Calculated properties

With GGA-PBEsol, we obtain for Cr2Te3 [R-3, #148] (+1% biaxial strain in the (11-20) plane) a lattice parameter a of 6.807 angstrom, a unit cell dimension c of 18.10 angstrom, a density of 6.737 g/cc, an average distance from each atom to its closest neighbor of 2.687 angstrom, a shortest Cr–X distance (X in the first shell) of 2.680 angstrom and a distance from Cr to its farthest first-shell neighbor of 3.095 angstrom. In the lab, unstrained Cr2Te3 (P-31c) shows a density of 7 g/cm³.

Calculations on In3Li5O4 [Pm, #6] with GGA-PBE yield a ΔHf of -1.25 eV/atom.

With rSCAN, we obtain for Ru2NF2Cl [Pmmm, #47] an electronic DOS in a window of about ±0.2 eV centered on the Fermi energy of 0.331 states/eV per atom.

With r²SCAN, we obtain for Pb3Hg3S2Se4 [P4mm, #99] (remark: doubtful) an electronic DOS in a window of about ±0.4 eV centered on the Fermi energy of 0.188 states/eV per atom.

Calculations on Sr2BiTaO6 [Amm2] (+3% shear strain between [001] and [100]) with GGA-PBEsol yield an average distance from each atom to its closest neighbor of 2.084 angstrom, a shortest Bi–X distance (X in the first shell) of 2.208 angstrom and a distance from Bi to its farthest first-shell neighbor of 2.387 angstrom.

With r2SCAN+rVV10, we obtain for B2NP [P-6m2] (at 1.5 GPa) an electron band mass of 0.12 m₀.

With GGA-PBE, we obtain for AgCrSe2 [R3m, #160] a V/N of 21.4 Å³ per atom. In the lab, it shows a volume of 20.74 Å³/atom (300 K, diffraction).

With GGA-PBEsol, we obtain for NaScMn4As4 [C2/m, #12] a magnetic moment of 0.71 μB/atom.

Calculations on kyanite (Al2SiO5) [P-1, #2] with rigid-ion Morse (force field) yield a V/N of 9.1 Å³ per atom. Experiment gives it a volume of 9.17 Å³/atom (diffraction).

With r2SCAN+rVV10, we obtain for an ultrathin sheet of Ge2S3Se (remark: doubtful) an electron affinity χ of 5.67 eV.

With GGA-PBEsol, we obtain for YAlO3 [P3m1, #156] a θD^el of 416.1 K.

With DFT-LDA, we obtain for MgIn2H8 [P-3m1, #164] an electron band mass of 0.62 m₀.

Calculations on CO2 [P6222] (at 3 GPa) with DFT-LDA (remark: doubtful) yield a hole effective mass mh* harmonically averaged over directions of 1.592 m₀.

Calculations on Li2TaVO6 [R-3, #148] with PET-OMAD-S (machine-learned potential) yield a V/N of 9.8 Å³ per atom.

Calculations on TaNbSe3 [P21/m] (+3% uniaxial strain along [010]) with GGA-PBE yield an electronic DOS in a window of about ±0.2 eV centered on the Fermi energy of 0.437 states/eV per atom, an energy difference ΔE with respect to the unstrained lattice of 5.654 meV per atom and a stress along the uniaxial loading direction (positive for tension) of 3.431 GPa.

With r²SCAN, we obtain for Fe4CoNi3 [I4/mmm, #139] (remark: doubtful: it includes the strain energy of another functional's geometry) a ΔHf of -0.05 eV/atom.